Simulation summary

TaPt [P4/nmm, No. 129]; MACE-MPA-0 (machine-learned potential); volume 17 Å³ per atom
In3Ga3P2Sb3As [P1]; MACE-MPA-0+D3(BJ) (machine-learned potential); bulk modulus 58 GPa
Mg2Y2Cu [Ibam, No. 72], (110) slab, 11.5-Å-thick slab; r2SCAN+D3(BJ)+SOC; density of states within about 0.2 eV of the Fermi level 1.009 states/eV per atom
In4AlP3As2 [Cm, No. 8], Ge on the As site (Ge_As), 1 in every 6 substituted; HSE06; calculated widest gap near the Fermi level 0.988 eV; calculated gap between filled and empty levels 0.000 eV
Co2PtNi2, (10-11) surface slab, ~9 Å thick, indexed on the ordered crystal's axes; LDA; density of states within about 0.2 eV of the Fermi level 1.404 states/eV per atom; spin polarisation near the Fermi level -70.57 %; largest spin moment on one atom 1.871 μB
scheelite RbReO4, (001) slab, 16.2-Å-thick slab; BEEF-vdW; ionization energy 7.9 eV
Ca5Au2Sn [Fmmm], neutral Sn vacancy, 32-atom cell, from the pure elements; TM (remark: doubtful: it includes the strain energy of another functional's geometry); formation energy 2.3 eV
Zn8S5Te3 [P3m1, No. 156], Hg on the Zn site (Hg_Zn) (site 6 of 8), 1 in every 32 substituted; optB88-vdW (remark: doubtful: it includes the strain energy of another functional's geometry); substitution energy 1.0 eV
orthorhombic BaSi2, Fe on the Si site (Fe_Si) (site 1 of 3), 1 in every 32 substituted; r2SCAN+rVV10; net spin moment of the cell 4 μB; largest spin moment on one atom 2.974 μB
Heusler MnPd2Sn, (110) slab, 4.5-Å-thick slab; PBEsol; density of states within about 0.2 eV of the Fermi level 0.594 states/eV per atom; spin polarisation near the Fermi level -11.65 %; largest spin moment on one atom 4.107 μB
Pt7Ni [Fm-3m, No. 225]; TM; density of states within about 0.4 eV of the Fermi level 1.351 states/eV per atom; spin polarisation near the Fermi level -24.63 %; largest spin moment on one atom 1.004 μB
Mg2Sc2Pd5Pt7 [I-42m]; LDA; density of states within about 0.4 eV of the Fermi level 0.806 states/eV per atom
Sn2O3 [C2/m, No. 12], two-dimensional crystal, 1 layer thick; rVV10; electron effective mass 0.85 electron masses
YCu2O4 [C2/c, No. 15]; r²SCAN (remark: doubtful: the cells may differ in a second way, such as a distortion that only some of them made, so their differences needn't come from the stated change); density of states within about 0.4 eV of the Fermi level 0.231 states/eV per atom; spin polarisation near the Fermi level 88.69 %; largest spin moment on one atom 0.352 μB
SiC2N4 [Pn-3m], Cu substituting for Si, 1 in 4; B1WC; calculated widest gap near the Fermi level 4.108 eV; net spin moment of the cell 3 μB; largest spin moment on one atom 0.704 μB
Co2Al5 [P63/mmc, No. 194]; r2SCAN+rVV10; formation energy -0.4 eV per atom; vs expt.: formation enthalpy -290 kJ/mol (experimental value quoted from de Boer et al.)